Calculated properties

r2SCAN meta-GGA run on half-Heusler TmNiSb finished: density of states within about 0.2 eV of the Fermi level = 2.827 states/eV per atom, mean Fermi velocity = 0.477 10⁵ m/s, spin polarisation near the Fermi level = -93.22 %, largest spin moment on one atom = 1.657 μB
PET-OMAD-S (machine-learned potential) run on 2H-Si0.5Ge0.5, +2.4% [11-20] uniaxial strain (remark: without LO-TO splitting) finished: highest zone-center phonon frequency = 394 cm⁻¹ [measured: Si0.5Ge0.5 (diamond-type random alloy, Fd-3m): highest zone-centre phonon 490 cm⁻¹ (film, 300 K, Raman scattering)]